Calculated properties

crystal	space group	case	experimental value	theory	remark	effective mass of electrons [m0]
niobium oxytrichloride	P4$_{2}$/mnm	-	-	r2SCAN+D3(BJ)	-	1.10
Rb2PbSeSO6	R-3m	on the lattice of Rb2CdSeSO6	-	DFT (r2SCAN)	doubtful	4.85
HfZrCl8	P2	+1% biaxial strain in the (100) plane	-	DFT (LDA)	-	2.89
zirconium germanate	P$\bar{4}$m2	-	-	PW91	-	0.25
ordered GaSe$_{0.25}$S$_{0.75}$	P3m1	-	-	PBE+D3(BJ)	-	0.18
rock-salt lead selenide	Fm$\bar{3}$m	at 1 gigapascals	PbSe (Fm-3m) at ambient pressure: electron mass 0.07 m_e (300 K)	DFT-PBEsol	doubtful: the gap is so narrow that the bands may be inverted	0.10
In4AlGaSe3S3	Cm	-	-	PBE+D3(BJ)	-	0.26
Pb4HgSnS6	P-3m1	-	-	DFT (LDA)	-	0.16
CdInGaSe$_{4}$	I$\bar{4}$	-	-	DFT (r2SCAN)	-	0.15
InGaScAlSe$_{6}$	Cm	-	-	DFT-PBE	-	0.14
bismuth oxyselenide	I4/mmm	at 4.5 gigapascals	Bi2O2Se (tetragonal anti-ThCr2Si2 type, I4/mmm) at ambient pressure: electron mass 0.17 m_e (single crystal, in the basal plane, Shubnikov-de Haas)	r2SCAN+D3(BJ)	-	0.18
LiNbO3-type lithium tantalate	-	-0.5% [11$\bar{2}$0] uniaxial strain	-	DFT (LDA)	doubtful	0.92
Li$_{2}$TaNbO$_{6}$	R3	biaxial ε$_{∥}$ = +1.5%, (0001) plane	-	DFT-PBE	doubtful	1.42
InGa$_{2}$AlSe$_{4}$	P3m1	biaxial ε$_{∥}$ = -2%, (0001) plane	-	PBE+D3(BJ)	doubtful	0.51
Zn$_{3}$S$_{2}$Se	P3m1	-	-	GLLB-SC	-	0.17
aluminum niobate	P$\bar{4}$m2	-	-	DFT-PBE	doubtful	0.72